- monoclinic CsKWO<sub>2</sub>F<sub>4</sub> [Cm], +1.5% biaxial strain in the (001) plane: r2SCAN (remark: without LO-TO splitting) highest zone-center phonon frequency 883 cm⁻¹
- tetragonal Zr<sub>2</sub>SiP<sub>3</sub> [P-4m2]: PBEsol (remark: without LO-TO splitting) highest zone-center phonon frequency 330 cm⁻¹
- SrZn2F6 [C2/m], +2.4% biaxial strain in the (001) plane, other dimensions held: PBEsol (remark: without LO-TO splitting) highest zone-center phonon frequency 440 cm⁻¹
- monoclinic HfSi<sub>2</sub>O<sub>6</sub> [Cm]: MACE-MPA-0 (machine-learned potential) (remark: without LO-TO splitting) highest zone-center phonon frequency 874 cm⁻¹
- rhombohedral La<sub>2</sub>SnSe [R-3m]: PBEsol (remark: without LO-TO splitting) highest zone-center phonon frequency 151 cm⁻¹
- Na2InGaS4 [I-42m]: PET-MAD-S 1.6 (machine-learned potential) (remark: without LO-TO splitting) highest zone-center phonon frequency 336 cm⁻¹
- double perovskite Ba<sub>2</sub>LuTaO<sub>6</sub>: BEEF-vdW (remark: without LO-TO splitting) highest zone-center phonon frequency 792 cm⁻¹
- tetragonal Mg<sub>4</sub>AuGa [I422], on the lattice of Mg4CuGa: r2SCAN (remark: without LO-TO splitting) highest zone-center phonon frequency 282 cm⁻¹
- arsenopyrite-type IrN<sub>2</sub>, -1.5% uniaxial strain along [100]: HSE06 (remark: without LO-TO splitting) highest zone-center phonon frequency 993 cm⁻¹
- rhombohedral Ba<sub>2</sub>CoGa [R3m], on the lattice of Ba2PtGa: r2SCAN (remark: without LO-TO splitting) highest zone-center phonon frequency 159 cm⁻¹
- trigonal GeSn<sub>2</sub>C<sub>3</sub> [P3m1]: MACE-MPA-0 (machine-learned potential) (remark: without LO-TO splitting) highest zone-center phonon frequency 609 cm⁻¹
- rhombohedral CuCN [R3m]: PET-MAD-S 1.6+D3(BJ) (machine-learned potential) (remark: without LO-TO splitting) highest zone-center phonon frequency 2112 cm⁻¹
- rhombohedral AgTlSe<sub>2</sub> [R-3m]: MACE-MPA-0 (machine-learned potential) (remark: without LO-TO splitting) highest zone-center phonon frequency 112 cm⁻¹
- tetragonal TaIr<sub>5</sub>Al<sub>4</sub> [P4/mmm]: PBEsol (remark: without LO-TO splitting) highest zone-center phonon frequency 450 cm⁻¹
- Ti3GaC [Cmcm], -2.4% uniaxial strain along [001]: PBEsol (remark: without LO-TO splitting) highest zone-center phonon frequency 665 cm⁻¹
- Zn2SSe [Pmm2]: PBEsol (remark: without LO-TO splitting) highest zone-center phonon frequency 319 cm⁻¹
- Ta3Pd2 [I4/mmm], -1% biaxial strain in the (001) plane: HSE06 (remark: without LO-TO splitting) highest zone-center phonon frequency 200 cm⁻¹
- tetragonal CaRhNiGa<sub>2</sub> [I-4m2]: HSE06 (remark: without LO-TO splitting) highest zone-center phonon frequency 267 cm⁻¹
- Hf2WGa3 [R-3m]: r2SCAN (remark: without LO-TO splitting) highest zone-center phonon frequency 322 cm⁻¹
- tetragonal AlBAs<sub>2</sub> [P-4m2], -1% biaxial strain in the (001) plane: PBEsol (remark: without LO-TO splitting) highest zone-center phonon frequency 612 cm⁻¹
- Zr3Co4Ge4 [Immm], -1.6% biaxial strain in the (001) plane: r2SCAN (remark: without LO-TO splitting) highest zone-center phonon frequency 316 cm⁻¹
- cubic TaNb [Fd-3m]: PET-OMat-S (machine-learned potential) (remark: without LO-TO splitting) highest zone-center phonon frequency 190 cm⁻¹
- BaMgPH [P63mc], -3% biaxial strain in the (0001) plane, other dimensions held: PET-OMAD-S+D3(BJ) (machine-learned potential) (remark: without LO-TO splitting) highest zone-center phonon frequency 1186 cm⁻¹
- tetragonal ScPt<sub>5</sub>Al<sub>2</sub> [I4/mmm]: PET-OMat-S (machine-learned potential) (remark: without LO-TO splitting) highest zone-center phonon frequency 346 cm⁻¹
- orthorhombic Si<sub>2</sub>Te [Cmcm], at 8 GPa: rVV10 (remark: without LO-TO splitting) highest zone-center phonon frequency 522 cm⁻¹
- tetragonal SrPtSi<sub>3</sub> [I4mm]: PET-OMAD-S (machine-learned potential) (remark: without LO-TO splitting) highest zone-center phonon frequency 378 cm⁻¹
- orthorhombic Li<sub>2</sub>SnO<sub>3</sub> [Cmmm], -1.2% uniaxial strain along [100]: LDA (remark: without LO-TO splitting) highest zone-center phonon frequency 650 cm⁻¹
- cubic Cu<sub>3</sub>BiS<sub>4</sub> [P-43m]: HSE06 (remark: without LO-TO splitting) highest zone-center phonon frequency 285 cm⁻¹
- Mg2EuAs2 [P-3m1], -1.5% biaxial strain in the (0001) plane: CHGNet 0.3.0 (machine-learned potential) (remark: without LO-TO splitting) highest zone-center phonon frequency 231 cm⁻¹
- chalcostibite CuSbS<sub>2</sub>: r2SCAN+D3(BJ) (remark: without LO-TO splitting) highest zone-center phonon frequency 350 cm⁻¹ [lab value: CuSbS2 (orthorhombic chalcostibite, Pnma): highest zone-centre phonon 332 cm⁻¹ (film, Raman spectroscopy)]
- monoclinic InGa<sub>3</sub>P<sub>2</sub>Sb<sub>2</sub> [Pm], -4.5% uniaxial strain along [100]: SevenNet-l3i5 (machine-learned potential) (remark: without LO-TO splitting) highest zone-center phonon frequency 324 cm⁻¹
- rhombohedral VSn<sub>2</sub>S<sub>6</sub> [R-3], on the lattice of ZrSn2S6: HSE06+D3(BJ) (remark: without LO-TO splitting) highest zone-center phonon frequency 325 cm⁻¹